SrBi2Ta2O9 (Cmc21): theory against experiment

### Volume
| source | value | notes |
|---|---|---|
| r²SCAN+rVV10 | 16.33 Å³/atom | calculated |
| measured | 14.20 Å³/atom | diffraction |

### Electronic dielectric constant
| source | value | notes |
|---|---|---|
| r²SCAN+rVV10 shifted to the HSE06 gap | 4.28 | calculated |
| r²SCAN+rVV10 and r²SCAN | 4.52 | calculated |
| r²SCAN and r²SCAN+rVV10 | 4.52 | calculated |
| HSE | 4.24 | calculated |
| measured | 5.3 | - |

### Band gap
| source | value | notes |
|---|---|---|
| r²SCAN+rVV10 | 2.67 eV | calculated |
| HSE | 3.58 eV | calculated |
| measured | 3.94 eV | photoconductivity |

### Density
| source | value | notes |
|---|---|---|
| r²SCAN+rVV10 | 7.35 g/cm³ | calculated |
| measured | 8.801 g/cm³ | from XRD lattice parameters |

### Static dielectric constant
| source | value | notes |
|---|---|---|
| r²SCAN and r²SCAN+rVV10 | 34.3 | calculated |
| measured | 180 | orthorhombic, ceramic, 298 K, approximate |
| measured | 200 | - |

### Polarization
| source | value | notes |
|---|---|---|
| r²SCAN+rVV10 | 7.6 μC/cm² | calculated |
| measured | 19 μC/cm² | spontaneous polarisation |
| measured | 5.8 μC/cm² | spontaneous polarisation, ceramic, 298 K |